L10 NiFe [P4/mmm, #123]
functional: PW91
density of states N(E) averaged over approximately E<sub>F</sub> ± 0.2 eV: 0.583 states/eV per atom
⟨v<sub>F</sub>⟩: 4.902 10⁵ m/s
spin polarization near E<sub>F</sub>: -42.63 %
highest spin magnetic moment among all atomic sites: 2.581 μ_B
experiment: NiFe (alloy, Fm-3m): ordered moment = 2.6 μB (for Fe, neutron diffuse scattering)

ZrTiGe2Si2 [C2]
functional: PET-OMAD-S (machine-learned potential)
cell volume per atom: 15.9 Å³/atom

Sc5InN6 [C2/m], (100) surface, 9.6 Å film
functional: optB88-vdW
remark: doubtful: it includes the strain energy of another functional's geometry
surface formation energy: 2.90 J m⁻²

Rh2O3(II)-type diindium trioxide
functional: MACE-MPA-0 (machine-learned potential)
enthalpy of formation: -1.70 eV per atom
experiment: In2O3 (Ia-3): formation enthalpy = -221.3 kcal/mol (298 K)

Mg<sub>2</sub>Ge<sub>3</sub>O<sub>8</sub>(100) [C2/m, #12], 4.9 Å slab
functional: PBEsol
conduction band minimum below the vacuum level: 2.01 eV

ZrPtSi<sub>2</sub> [Pmma, #51], neutral Zr-on-Pt antisite, 32-atom host supercell, chemical potentials taken from the elemental phases
functional: LDA
energy of formation: 0.75 eV

iron tetraboride [Pnnm, #58], Mo-on-Fe substitution, 1 in every 8 substituted
functional: revTPSS
density of states N(E) averaged over approximately E<sub>F</sub> ± 0.4 eV: 0.305 states/eV per atom

Ga<sub>5</sub>AlP<sub>3</sub>Sb<sub>3</sub> [P3m1, #156], neutral P self-interstitial, cell size N<sub>atoms</sub> = 36
functional: PBE
maximum host-atom displacement: 1.210 Å

WSiGe [Pmmn], (010) surface, 4.0 Å film
functional: PBE
density of states N(E) averaged over approximately E<sub>F</sub> ± 0.2 eV: 1.081 states/eV per atom

Sn<sub>2</sub>Cd<sub>2</sub>SSe<sub>3</sub> [Pm, #6]
functional: SCAN
density of states N(E) averaged over approximately E<sub>F</sub> ± 0.4 eV: 0.103 states/eV per atom

cinnabar-type mercury(II) telluride, vanadium-on-Hg substitution, 1 in every 12 substituted
functional: PBE
ΔE<sub>sub</sub>: 0.46 eV

antimony selenide bromide [Pnma, #62]
functional: LDA
computed widest DOS gap near the Fermi level E<sub>F</sub>: 1.106 eV
computed gap between the highest occupied and lowest unoccupied levels: 1.106 eV
experiment: band gap = 1.84 eV (SbSI type)

cubic V<sub>4</sub>GaS<sub>8</sub>(001), 9.8 Å slab
functional: PBEsol
remark: doubtful: it includes the strain energy of another functional's geometry
surface formation energy: 0.48 J m⁻²

CdInAlO<sub>4</sub>(11-20) [R3m, #160], 6.7 Å slab
functional: PBEsol+D3(BJ)
computed band-gap energy: 1.18 eV

GaAl2As3 [P3m1], (11-20) surface, 10.1 Å film
functional: SCAN
IP: 5.44 eV

LiZnPTe<sub>2</sub>Se<sub>2</sub> [C2, #5]
functional: PET-OMAD-S (machine-learned potential)
enthalpy of formation: -0.33 eV per atom

wurtzite AlN [P63mc], (10-10) surface, 8.1 Å film
functional: PBE
average distance from each atom to its closest neighbor: 1.831 Å
geometric slab thickness excluding atomic radii: 6.224 Å
shortest interatomic distance d<sub>min</sub>: 1.775 Å

In2SeS [P-3m1], sheet, 1 layer
functional: r2SCAN+D4
remark: doubtful: it includes the strain energy of another functional's geometry
enthalpy of formation: -0.65 eV per atom

Mg<sub>2</sub>AsI [P3m1, #156], neutral I vacancy, -0.75% biaxial epitaxial strain on (0001) (ordered-phase indexing), 36-atom simulation cell, elemental phases as reference
functional: PET-OMat-S (machine-learned potential)
energy of formation: 3.06 eV

Al<sub>3</sub>PAs<sub>2</sub> [P3m1, #156]
functional: r2SCAN
computed direct band gap: 2.754 eV

ZrW<sub>3</sub>O<sub>8</sub> [P1, #1]
functional: PET-OMat-S (machine-learned potential)
remark: doubtful: it relaxed to a cell whose proportions differ from the given one's by over 8%
θ<sub>D</sub> from the mean sound velocity: 473.0 K

ordered Si<sub>1.5</sub>Ge<sub>0.5</sub>C(100) [C2, #5], 5.1 Å slab
functional: SevenNet-0 (machine-learned potential)
surface formation energy: 0.90 J m⁻²

ordered Ge<sub>0.5</sub>Si<sub>0.5</sub>O<sub>2</sub> [Cmmm, #65]
functional: mBJ
computed widest DOS gap near the Fermi level E<sub>F</sub>: 4.674 eV
computed gap between the highest occupied and lowest unoccupied levels: 4.674 eV

GaAlN2 [R3m], (11-20) surface, 4.7 Å film
functional: HSE06
IP: 5.97 eV

rock-salt lithium chloride [Fm-3m, #225]
functional: PBE
a-axis lattice constant: 5.142 Å
density: 2.071 g/cm³
average distance from each atom to its closest neighbor: 2.571 Å
average nearest-neighbor distance around Cl (CN = 6): 2.571 Å
experiment: a = 5.13 Å (rock-salt (B1), 298 K), density = 2.068 g/cm³ (single crystal, 295 K)

Mo<sub>3</sub>Se<sub>2</sub>S<sub>4</sub>, nanosheet
functional: PBEsol
remark: doubtful: it includes the strain energy of another functional's geometry
ΔE<sub>mix</sub> vs. isostructural 2D MoSe<sub>2</sub> and 2D MoS<sub>2</sub>: -2.469 meV atom⁻¹

HfGeSi<sub>4</sub>N<sub>8</sub> [I-4, #82]
functional: PBE
remark: doubtful: it includes the strain energy of another functional's geometry
enthalpy of formation: -0.75 eV per atom

CoNi<sub>3</sub>Si<sub>4</sub> [Pm, #6], Al-on-Ni substitution (site 2 of 3), ε<sub>biaxial</sub> = +2%, strain plane (100) in the ordered-cell basis, Al doping level 8.33%
functional: PBE
density of states N(E) averaged over approximately E<sub>F</sub> ± 0.4 eV: 0.330 states/eV per atom

ordered Al<sub>0.75</sub>Ga<sub>0.25</sub>Sb [P-43m, #215], neutral Al vacancy, cell size N<sub>atoms</sub> = 32
functional: PBEsol
computed gap between the highest occupied and lowest unoccupied levels: 0.000 eV

FeCoB2 [Pmc21]
functional: PBEsol
cell volume per atom: 7.6 Å³/atom

Mo2SeTe3 [P3m1], neutral Se-on-Te antisite (site 1 of 3), 24-atom cell
functional: rVV10
computed widest DOS gap near the Fermi level E<sub>F</sub>: 0.515 eV
computed gap between the highest occupied and lowest unoccupied levels: 0.515 eV

tausonite (strontium titanium trioxide), neutral Sr vacancy, cell size N<sub>atoms</sub> = 40
functional: TPSS
highest spin magnetic moment among all atomic sites: 0.000 μ_B